Sc4FeCoSi2Ge2 (Cm) | HSE12s | volume: 16.3 Å³ per atom
W$_{2}$C, slab cut parallel to the (11-20) plane, ≈10 Å thick, W → Mo substitution at the outermost W sites | DFT-PBEsol | mean distance to the nearest neighbour: 2.072 Å | height between the outermost atoms: 8.949 Å | distance from a replaced site to the nearest atom of the rest of the film: 2.035 Å
Co3Si (I4/mmm), (100) surface, 3.5 Å film | DFT (r2SCAN) | density of states within about 0.2 eV of the Fermi level: 0.468 states/eV per atom | spin polarisation near the Fermi level: -28.44 % | largest spin moment on one atom: 1.805 μB
WPtNi$_{2}$ (I-4m2, No. 119), neutral nickel-on-platinum antisite defect, 36-atom host supercell, chemical potentials taken from the elemental phases | PET-OMat-S (machine-learned potential) | formation energy: 0.57 eV
Cs$_{2}$Al$_{2}$P$_{2}$S (010) surface (C2/m, No. 12), film thickness 5.9 Å | DFT (r2SCAN) | electron affinity: 2.05 eV
MnFeB$_{2}$ (010) surface (Amm2, No. 38), film thickness 5.8 Å | DFT (r2SCAN) | mean distance to the nearest neighbour: 1.942 Å | distance between the film's outermost nuclei: 4.460 Å | shortest distance between two atoms: 1.719 Å
AlNbO$_{4}$ (001) surface (P2/c, No. 13), film thickness 7.3 Å | DFT (LDA) (remark: doubtful: it includes the strain energy of another functional's geometry) | surface energy: 1.79 J/m²
Mg$_{2}$In$_{9}$Sn (P4/mmm, No. 123) | DFT (r2SCAN) | density of states within about 0.4 eV of the Fermi level: 0.407 states/eV per atom
NpNi$_{2}$ (C2/m, No. 12) | DFT (LDA) | density of states within about 0.4 eV of the Fermi level: 2.004 states/eV per atom | largest spin moment on one atom: 2.869 μB
BiSbSeTe$_{2}$, phosphorus incorporated on the antimony sublattice in a sheet, site fraction 1/7 | DFT-PBEsol (remark: doubtful) | electron affinity: 4.47 eV
Co5GaBC (Imm2) | MACE-MPA-0 (machine-learned potential) | formation energy: -0.13 eV per atom
Ti$_{4}$N (Pm-3m, No. 221), neutral vacant titanium site (12-fold site), supercell size: 35 atoms, chemical potential limit: N-rich | r2SCAN+D3(BJ)-ATM | formation energy: 1.43 eV
D022 NbAl3 (I4/mmm), Sb substituting for Al (site 1 of 2), 1 in 27 | rMS-RPBEl (remark: doubtful: it includes the strain energy of another functional's geometry) | substitution energy: 1.86 eV
CaTi2O4-type FeCr$_{2}$O$_{4}$, neutral vacant iron site, 42-site supercell | HSEsol | calculated widest gap near the Fermi level: 1.081 eV | calculated gap between filled and empty levels: 0.830 eV | net spin moment of the cell: 2 μB | largest spin moment on one atom: 4.123 μB; vs observed: undoped FeCr2O4 (Fddd): band gap = 2.5 eV (single crystal, 10 K, optical conductivity onset from reflectivity)
Mg$_{2}$ZnCd$_{2}$HgTe$_{6}$ (Cm, No. 8) | DFT-PBEsol | electron effective mass: 0.09 electron masses
IrNi$_{2}$AgO$_{6}$ (R3, No. 146), fluorine incorporated on the oxygen sublattice (4-fold site), site fraction 1/24 | DFT-PBEsol (remark: doubtful) | lattice constant a: 5.082 Å | lattice constant c: 14.06 Å | mean distance from the doped site to its 4 nearest neighbours: 2.192 Å | change in volume per atom: 1.573 %
KBa$_{2}$BiO (C2/m, No. 12) | DFT (LDA) (remark: doubtful: the gap is so narrow that the bands may be crossed or inverted) | calculated band gap: 0.09 eV
Ge2C (I41/amd), (110) surface, 3.7 Å film | DFT-PBEsol | surface energy: 1.54 J/m²
Sr$_{3}$Au$_{2}$Ga$_{4}$ (010) surface (C2/m, No. 12), film thickness 6.7 Å | HSEsol | work function: 3.24 eV
CsNaTlBi (R3m), Sn substituting for Bi, 1 in 8 | DD-r2SCANH | calculated widest gap near the Fermi level: 0.270 eV | net spin moment of the cell: 1 μB | largest spin moment on one atom: 0.230 μB
TaRh$_{6}$Pt$_{5}$ (010) surface (Cmmm, No. 65), film thickness 11.6 Å | DFT (r2SCAN) | density of states within about 0.2 eV of the Fermi level: 1.181 states/eV per atom
Y$_{3}$Co$_{2}$Ni (P4/mmm, No. 123) | DFT-PBEsol | elastic constant C13: 67.41 GPa | elastic constant C33: 164.5 GPa | elastic constant C44: 36.78 GPa | largest spin moment on one atom: 0.640 μB | Poisson's ratio (Hill average): 0.303 | longitudinal speed of sound in a polycrystal: 4.689 km/s
Na$_{2}$TlPS$_{4}$ (I-42m, No. 121) | hybrid DFT (HSE06) | formation energy: -0.81 eV per atom
Ti$_{5}$VC$_{2}$N$_{4}$ (Cm, No. 8), tungsten incorporated on the titanium sublattice (site 4 of 5), site fraction 1/15 | r2SCAN+SOC (remark: doubtful: it includes the strain energy of another functional's geometry) | substitution energy: 3.88 eV